Computed values

* ordered PtZr0.5Ti0.5S2Se2 (space group C2/m): BEEF-vdW bulk elastic modulus 21 GPa
* SnPbGe2CSi3 (space group Pm): MACE-MPA-0 (machine-learned potential) (remark: doubtful: it relaxed to a cell whose proportions differ from the given one's by over 8%) bulk elastic modulus 54 GPa
* La3Tl3S3TeSe2 (space group Cm): GGA-PBEsol enthalpy of formation -1.40 eV per atom
* Ga2Al2P3As (space group P3m1): HSE lowest q = 0 optical phonon frequency ν_opt (minus sign if imaginary) 59.50 1/cm
* CoSbS4 (space group C2/m), constrained to the CoAsS4 lattice: r2SCAN+rVV10 lowest q = 0 optical phonon frequency ν_opt (minus sign if imaginary) 124.4 1/cm
* MoIr (space group P4/mmm): revTPSS mean density of states in a window of roughly ±0.4 eV centred on E_F 0.605 states/eV per atom
* Y2Ga2Al3As7 (space group R3m): HSE computed bandgap 1.55 eV
* TaAl2 (space group Pmmn): HSE computed bandgap 0.00 eV
* SrMgS2O8 (space group R-3), +3% (0001) biaxial strain, out-of-plane dimension fixed: GGA-PBEsol lowest q = 0 optical phonon frequency ν_opt (minus sign if imaginary) 53.39 1/cm
* Rb2BeO2 (space group I4/mmm): MACE-MPA-0 (machine-learned potential) enthalpy of formation -1.82 eV per atom
* C3Si5 (space group R3m): r²SCAN (remark: without LO-TO splitting) top zone-centre optical mode 829 1/cm
* Na2LiNb3O6 (space group Cm): r²SCAN enthalpy of formation -2.47 eV per atom
* Mg2Pb3S5 (space group R-3m), uniaxial [1-100] strain of -2%: r2SCAN+rVV10 E_strained − E_unstrained 2.072 meV atom⁻¹, uniaxial stress σ (positive in tension) -1.464 GPa
* PdPt5Ge3 (space group Amm2): LDA enthalpy of formation -0.42 eV per atom
* InTe (space group R3m): r2SCAN+D3(BJ) lowest q = 0 optical phonon frequency ν_opt (minus sign if imaginary) 34.53 1/cm, Tr(κ_L)/3 at room temperature 5.864 W/m·K, lattice thermal conductivity perpendicular to the c axis at room temperature 8.154 W/m·K, κ_L along the c axis at room temperature 1.286 W/m·K, isotopically pure lattice thermal conductivity κ_pure at room temperature, averaged over x, y and z 5.962 W/m·K; vs lab value: InTe (I4/mcm): thermal conductivity = 0.5 W/(m K) (300 K, lattice part, approximate), thermal conductivity = 1 W/(m K) (300 K), thermal conductivity = 1.2 W/(m K) (single crystal, along c, 300 K, less the electrons' part, PPMS thermal transport option)
* ordered Cd0.8Hg0.2Te (space group R3m): LAK computed bandgap 0.67 eV; vs lab value: Cd0.8Hg0.2Te (alloy, F-43m): band gap = 1.05 eV (300 K, optical transmission)
* ordered HfTa1.5Nb0.5C3 (space group P-3m1): MS1 atomic volume 11.4 Å^3/atom
* NbPt (space group Pmma): GGA-PBEsol (remark: without LO-TO splitting) top zone-centre optical mode 214 1/cm
* ordered WSi0.5Ge1.5 (space group Amm2): HISS+SOC computed bandgap 0.00 eV
* Sc2SiGeO7 (space group Cm), -0.75% (001) biaxial strain: HSE computed smallest direct gap 6.665 eV
* Nb3Mo3RuRh (space group Pmm2): GGA-PBEsol bulk elastic modulus 253 GPa
* SrPtZnSi2 (space group F222): PET-OMat-S (machine-learned potential) largest normal-mode wavenumber at the simulation cell's Brillouin-zone center 352.0 1/cm
* CaRu2GeAs (space group I4mm): optB88-vdW elastic stiffness c33 142.4 GPa, elastic stiffness c44 42.52 GPa, Hill-averaged Poisson ratio 0.288, v_L (polycrystal) 4.979 km s⁻¹, shear sound speed (polycrystalline) 2.715 km s⁻¹, Debye temperature Θ_D from the average sound velocity 340.6 K
* Cs3Rb2AgSb2 (space group R-3m): rev-vdW-DF2 enthalpy of formation -0.44 eV per atom